Simulation summary

Within r²SCAN, Zr4Te3Se (space group C2) is found to have a crystal density of 7.355 g/cm3, an average nearest-neighbour interatomic distance of 2.851 Å, a unit-cell parameter a of 5.341 Å, a unit cell dimension b of 13.10 Å, a length of lattice vector c of 5.338 Å and an angle between the a and c axes of the conventional cell of 90.18 degrees.

TiSi3C4 (space group Amm2) (+1% biaxial strain in the (001) plane) was studied in r²SCAN, where its frequency of the lowest Γ-point optical mode (negative values denote imaginary frequencies) equals 203.6 cm-1, its lattice thermal conductivity (κxx + κyy + κzz)/3 at 300 K equals 129.4 W m⁻¹ K⁻¹ and its directionally averaged lattice thermal conductivity at 300 K without isotope scattering equals 143.1 W m⁻¹ K⁻¹.

Within DFT-LDA, Cu2CdGeTe4 (space group I-42m) (at 2 GPa) is found to have a calculated energy band gap of 0.00 eV.

Within GGA-PBEsol, SrCaLaTaO6 (space group Cm) is found to have a mean atomic volume of 14.5 Å³ per atom.

Within DFT-LDA, PdWP2 (space group P63/mmc) is found to have a density of electronic states g(E) within roughly 0.2 eV on either side of the Fermi level of 0.242 states/eV per atom.

Ta5Fe (space group P4/mmm) (ε_biax = -1.2% in the (100) plane) was studied in GGA-PBEsol, where its density of electronic states g(E) within roughly 0.2 eV on either side of the Fermi level equals 0.835 states/eV per atom, its electron spin polarization in an energy window around EF equals 5.03 %, its largest single-site spin moment (m_max) equals 0.798 Bohr magnetons, its strain energy Es equals 3.891 meV/atom and its direction-averaged in-plane stress σip (positive for tension) equals -3.046 GPa.

Within r²SCAN, SiO2 (space group P21) (at 8 GPa) is found to have a mean atomic volume of 11.9 Å³ per atom. In experiments on SiO2 (P3221) at ambient pressure, the volume is 12.55 Å³/atom (diffraction).

ZrHfGe2Sb2 (space group P4mm) was studied in PET-MAD-S 1.6 (machine-learned potential), where its mean atomic volume equals 21.0 Å³ per atom.

Within PBEsol+D3(BJ), RbZnAs (space group P-6m2) is found to have a direction-averaged hole mass mh (harmonic mean) of 0.168 mₑ.

Pb2GeSi (space group P3m1) (with the lattice vectors of Sn2GeSi) was studied in r²SCAN, where its density of electronic states g(E) within roughly 0.2 eV on either side of the Fermi level equals 0.267 states/eV per atom.

Within HSE, Ba2AuBi (space group Fm-3m) is found to have a calculated direct gap Eg,dir of 1.186 eV.

Within GGA-PBEsol, dimanganese nitride (space group P63/mmc) (ε_biax = +2.4% in the (0001) plane) is found to have a frequency of the lowest Γ-point optical mode (negative values denote imaginary frequencies) of 168.3 cm-1.

ScTiIrGa (space group P4mm) was studied in MACE-MPA-0 (machine-learned potential), where its bulk modulus equals 119 GPa.

Sc3Al2N5 (space group R-3m) was studied in HSE, where its frequency of the lowest Γ-point optical mode (negative values denote imaginary frequencies) equals 126.5 cm-1.

Nb3Te2 (space group I4/mmm) (-1% biaxial strain in the (001) plane) was studied in MN15-L, where its density of electronic states g(E) within roughly 0.2 eV on either side of the Fermi level equals 0.443 states/eV per atom.

ZrTi2Ru (space group P4/mmm) was studied in TM, where its formation energy from the elements equals -0.35 eV atom⁻¹.